{"formula": "ScB3N4", "sg": "P-43m", "xc": "hybrid DFT (HSE06)", "calculated band gap [eV]": 4.22}
{"formula": "RbYS2", "sg": "R-3m", "xc": "DFT (PBEsol)", "calculated band gap [eV]": 2.15, "measured": "RbYS2 (R-3m): band gap = 4.04 eV (doped, band edge in photoluminescence excitation)"}
{"formula": "L10 PdAg", "sg": "P4/mmm", "xc": "DFT (r2SCAN)", "calculated band gap [eV]": 0.00}
{"formula": "cubic AlP", "xc": "HSE06@PBE", "calculated band gap [eV]": 2.31, "measured": "band gap = 2.43 eV"}